DFT results

Task: estimate the r2SCAN result for Cu$_{3}$Pd$_{2}$Pr in Imm2, #44 (remark: 4f moments left out).
Answer: magnetization M 0.00 μB per atom

Q: What does r2SCAN give for a (1 2 1) slab of Pd$_{4}$Mn in I4/m, #87?
A: The E$_{vac}$ − E$_{F}$ is 4.92 eV.

Q: What does r2SCAN give for a (1 3 1) slab of Sc$_{2}$LaSe$_{4}$ in Cmcm, #63?
A: The surface energy per unit area is 0.61 J/m².

Task: estimate the r²SCAN+rVV10 result for a (1 0 0) slab of VBa$_{4}$N$_{4}$ in P-1, #2.
Answer: surface energy per unit area 0.57 J/m²

Q: What does r2SCAN give for a (1 1 0) slab of AlCuMgLi in F-43m, #216?
A: The E$_{vac}$ − E$_{F}$ is 3.54 eV.

Task: estimate the HSE06 result for Ca3Al2O6 in P21.
Answer: theoretical bandgap 5.77 eV

Task: estimate the r2SCAN result for DyPdZn in P-62m.
Answer: average volume per atom 19.2 Å³ per atom

Task: estimate the r2SCAN result for a (11-23) slab of Cu$_{3}$YS$_{3}$ in R-3, #148.
Answer: surface energy per unit area 0.44 J/m²

Task: estimate the r2SCAN result for Cu$_{3}$BaSi$_{2}$ in Cmcm, #63.
Answer: average volume per atom 17.1 Å³ per atom

Task: estimate the r2SCAN result for P at an interstitial site in rhodarsenide (Rh$_{2}$As).
Answer: relaxation volume of one P interstitial 30.0 Å^3 and change in total cell magnetisation on addition of one phosphorus atom 0.00 μ_B

Task: estimate the r²SCAN, against HSE06's band edges result for interstitial O in rutile SnO$_{2}$.
Answer: donor ionization energy 2.07 eV and min(E$_{T}$ − E$_{V}$, E$_{C}$ − E$_{T}$) for the deepest defect level 0.77 eV

Task: estimate the r2SCAN result for a (0 1 3) slab of Tl$_{2}$Pd$_{2}$Sr in Pnma, #62.
Answer: E$_{vac}$ − E$_{F}$ 3.55 eV

Q: What does r²SCAN+rVV10 give for a (10-13) slab of hcp Cd in P6$_{3}$/mmc, #194?
A: The E$_{vac}$ − E$_{F}$ is 4.10 eV.
As measured, Cd (P63/mmc) has a work function of 4.1 eV (value at 0 K).

Q: What does HSE06 give for SnH$_{4}$ in C2/c, #15?
A: The theoretical E$_{g}$^dir is 6.44 eV and the theoretical SOC-corrected band gap is 6.01 eV.

Q: What does r²SCAN+rVV10 give for Fe$_{2}$Sr$_{2}$O$_{5}$ in Pbam, #55?
A: The max. atomic moment is 3.54 μ_B, the saturation magnetization is 0.00 T and the energetic preference for ferromagnetism over the lowest-lying alternative ordering is -397 meV per magnetic atom.
Experiment gives Fe2Sr2O5 (Pnma) an ordered moment of 4.5 μB (for Fe, 77 K).

Task: estimate the r2SCAN result for AlZr$_{2}$Ge in Amm2, #38.
Answer: ρ 6.10 g/cm^3, energy relative to competing phases 13 meV atom⁻¹, cohesive energy (E$_{coh}$) 5.49 eV/atom and DOS(E$_{F}$) 0.46 per eV per atom

Task: estimate the r2SCAN result for a (1 0 5) slab of Ag$_{2}$BaTlTe$_{4}$ in I4mm, #107.
Answer: surface energy per unit area 0.30 J/m²

Q: What does r²SCAN+rVV10 give for the (10-11) surface of RhTe in P63/mmc?
A: The surface energy per unit area is 0.65 J/m².

Task: estimate the r²SCAN+rVV10 result for a (1 1 2) slab of SnCu$_{2}$Te$_{3}$ in Imm2, #44.
Answer: surface energy per unit area 0.49 J/m²

Task: estimate the r²SCAN+U result for Mn3Ga2O8 in C2/m (remark: the magnetic order is undecided).
Answer: magnetization M 0.85 μB per atom

Task: estimate the r2SCAN result for Ni$_{9}$TaSb$_{2}$ in P4/mmm, #123.
Answer: average formation energy E$_{f}$ for a vacancy set 0.60 eV

Q: What does r2SCAN give for ZnVNb$_{4}$Sb$_{2}$ in I4/mcm, #140?
A: The average formation energy E$_{f}$ for a vacancy set is 1.81 eV.

Task: estimate the a calculation of Ce³⁺'s light (r²SCAN+U ΔSCF and a learned potential's force constants) result for Ba$_{2}$MgB$_{2}$O$_{6}$ in R-3m, #166.
Answer: width per band of the emission doublet of trivalent cerium at 300 K 497 meV

Task: estimate the HSE06 result for ZrCs$_{2}$Te$_{3}$O$_{12}$ in R-3m, #166.
Answer: theoretical bandgap 3.58 eV